Simulation summary

With r2SCAN meta-GGA, we obtain for GaAlO$_3$ in No. 155 a calculated band gap of 4.96 eV. In the lab, GaAlO3 (alloy, R-3c) shows a band gap of 6.45 eV (film, XPS energy-loss onset).
Calculations on the (10$\bar{1}$) face of Mg$_4$GeN$_4$ in No. 2 with r2SCAN meta-GGA yield a surface energy of 1.50 J/m².
With r2SCAN+rVV10, we obtain for Ba<sub>2</sub>Cu<sub>2</sub>La<sub>3</sub>NdO<sub>10</sub> in Amm2 (remark: 4f levels left out) a calculated band gap of 1.49 eV.
With r2SCAN meta-GGA, we obtain for the (110) face of YCuSi$_2$ in No. 12 a work function of 3.01 eV.
With strained cells' levels (r2SCAN, without spin-orbit coupling), we obtain for chalcopyrite MgSiAs$_2$ a holes' deformation potential of 2.1 eV.
With r2SCAN+U, we obtain for Bi$_2$NiMnO$_6$ in No. 15 (remark: without scattering by spins) a lattice thermal conductivity along a at 300 K by the Boltzmann equation in r2SCAN+U of 2.57 W/(m K), a lattice thermal conductivity along b at 300 K by the Boltzmann equation in r2SCAN+U of 2.48 W/(m K), a lattice thermal conductivity along c at 300 K by the Boltzmann equation in r2SCAN+U of 2.45 W/(m K), a lattice thermal conductivity in its best direction at 300 K by the Boltzmann equation in r2SCAN+U of 2.58 W/(m K) and a mean lattice thermal conductivity with one isotope of each element at 300 K by the Boltzmann equation in r2SCAN+U of 2.49 W/(m K).
Calculations on FeCo$_6$ in No. 12 with Meep, on r2SCAN yield a wire-grid extinction ratio at 248 nm of 18.5 dB and a wire-grid transmittance at 248 nm of 48 %.
With r2SCAN meta-GGA, we obtain for CsCuO$_2$ in No. 63 a lattice thermal conductivity in its best direction at 300 K by the Boltzmann equation in r2SCAN of 11.67 W/(m K).